At the r2SCAN level, the arsenic interstitial in Nb₃C (Pmmn, no. 59) shows a volume that one added As atom takes up of 22.3 Å³ and a change of the cell's net moment with one As atom added of 0.00 μB.

At the r²SCAN+U level, Y₇Cu₁₆TiO₃₂ (P1, no. 1) shows an energy of formation of -1.90 eV/atom.

According to r²SCAN+rVV10, the rock-salt europous oxide (3 1 1) surface has a surface energy of 1.16 J/m2.

According to r²SCAN+U, Li4Co3Mn(PO4)4 (Pm) has a bulk modulus of 100 GPa.

At the PBEsol ΔSCF, scaled to measurement level, Sr3Ga2N4 (C2/c) shows an estimated energy of Ce³⁺'s lowest 4f-5d absorption of 2.21 eV.

According to HSE06, magnesium hexafluorostannate (R3̄, no. 148) has a calculated least direct gap of 7.80 eV.

According to r²SCAN+U, YCu2O4 (C2/c) has a bulk modulus of 173 GPa.

At the r2SCAN level, Ba4Hf3O10 (I4/mmm) shows an energy of formation of -3.58 eV/atom.